When NaHSe (II, R-3m) is measured, the formation enthalpy is -116.3 kJ/mol. When NaHSe (#38) is calculated with r2SCAN+rVV10 (remark: doubtful: this method may have relaxed the cell to another structure than the given one), the formation energy is -0.66 eV/atom.
When Ti2N2Se (#164) is calculated with PET-OMat-S (machine-learned potential), the formation energy is -1.30 eV/atom.
We ran rVV10 on W4S6TeSe (#8) and found that its formation energy is -0.71 eV/atom.
When CaHgZn2Te4 (I-4) is calculated with PBEsol, the electron effective mass is 0.09 m_e.
When GaCdPdBa (#160) (+2% uniaxial strain along [0001], other dimensions held) is calculated with PBEsol, the calculated band gap is 0.00 eV.
Measurements on RuPSe (arsenopyrite type, P21/c) at ambient pressure find a density of 7.14 g/cm³ (298 K, X-ray density). We ran r²SCAN on RuPSe (P21/c) (at 12 GPa) and found that its lattice constant a is 5.804 Å, its lattice constant b is 5.841 Å, its lattice constant c is 5.896 Å, its density is 7.581 g/cm³, its mean distance to the nearest neighbour is 2.337 Å and its shortest distance from Se to its first shell of neighbours is 2.336 Å.
In the lab, unstrained SrRuO3 (perovskite) shows a saturation moment per atom of 0.32 μB (approximate, ground state). When SrRuO3 (I4/mcm) (+1% uniaxial strain along [001]) is calculated with PBEsol, the magnetic moment is 0.33 μB/atom.
We ran r²SCAN on TlY2RbSe4 (#187) and found that its formation energy is -1.83 eV/atom.
We ran PBEsol on Li2KF3 (#71) and found that its volume is 11.5 Å³/atom.
When Sn2Ir2Zn (#164) is calculated with RPA@r2SCAN, the formation energy is -0.27 eV/atom.
We ran HSE06 on AlMo2W (#40) and found that its density of states within about 0.2 eV of the Fermi level is 0.373 states/eV per atom.
We ran TM on ZnCo2Nb (#225) and found that its volume is 12.6 Å³/atom.
When Ge4S7Te (Pm) is calculated with rVV10, the lowest optical phonon at the zone centre (negative if imaginary) is 21.13 cm⁻¹.
We ran r²SCAN on PtMgBaO3 (#12) and found that its formation energy is -1.94 eV/atom.
We ran PBEsol on Pt4Pd (R-3m) and found that its bulk modulus is 272 GPa.
We ran AM05 on La3Al4Ge2 (P-62m) and found that its volume is 22.3 Å³/atom.
When CdBaTe2 (#119) is calculated with WC, the calculated band gap is 0.92 eV.
When CaSrCl4 (#129) (2 + 2 superlattice) is calculated with HSE06+BSE, the refractive index at 589 nm with excitons is 1.885.
We ran LDA on Mg3HgTeSe3 (#38) and found that its hole mass (harmonic mean over directions) is 0.231 m_e, its shear modulus (Hill average) is 14.60 GPa, its Young's modulus (Hill average) is 39.76 GPa, its highest zone-centre vibration of the computed cell is 307.5 cm⁻¹, its energy of mixing from HgMg3Te4 and HgMg3Se4 in the Amm2 structure is -2.807 meV/atom and its Poisson's ratio (Hill average) is 0.361.
We ran HSE06+D3(BJ) on AgBrCl (P21/m) (+1% uniaxial strain along [010]) and found that its calculated band gap is 0.00 eV.
We ran PBEsol on MgHg5Se4Te2 (P31m) and found that its lowest optical phonon at the zone centre (negative if imaginary) is 19.45 cm⁻¹, its mean lattice thermal conductivity at 300 K is 0.482 W/(m K), its lattice thermal conductivity across the c axis at 300 K is 0.454 W/(m K) and its mean lattice thermal conductivity at 300 K with a single isotope of each element is 0.482 W/(m K).
We ran r²SCAN on Ba2Al7Ge (P-4m2) and found that its density of states within about 0.2 eV of the Fermi level is 0.203 states/eV per atom.
Measurements on unstrained AlCuO2 (P63/mmc) find a volume of 9.99 Å³/atom (diffraction). We ran r²SCAN on 2H-AlCuO2 (-1% biaxial strain in the (11-20) plane) and found that its volume is 9.8 Å³/atom.
When IrW3O8 (Immm) is calculated with TM, the formation energy is -1.57 eV/atom.